DFT results

| formula | symmetry | case | theory | volume [Å³/atom] | measured |
|---|---|---|---|---|---|
| M-type LuTaO$_4$ | - | +1% (001) biaxial strain | PET-OMat-S (machine-learned potential) | 12.1 | unstrained LuTaO4 (P2/c): volume = 11.92 Å³/atom (diffraction) |
| Au2ZnGeSe4 | Pmn21 | - | DFT (PBEsol) | 23.8 | - |
| ZrSnSSe$_3$ | Cm | - | rev-vdW-DF2 | 25.4 | - |
| Nb$_2$AlN | P6$_3$/mmc | - | hybrid DFT (HSE06) | 13.7 | - |
| BeCu$_2$GeS$_4$ | I$\bar{4}$ | - | DFT (r2SCAN) | 17.1 | - |
| Ti$_5$Co$_2$ | C2/c | +2% strain applied along the [010] axis | DFT (PBEsol) | 14.8 | - |
| W$_3$Pb | Pm$\bar{3}$n | +1.5% (111) biaxial strain | PET-OMat-S (machine-learned potential) | 17.8 | - |
| Sr$_2$LaTaO$_6$ | C2/m | - | MACE-MPA-0 (machine-learned potential) | 15.6 | - |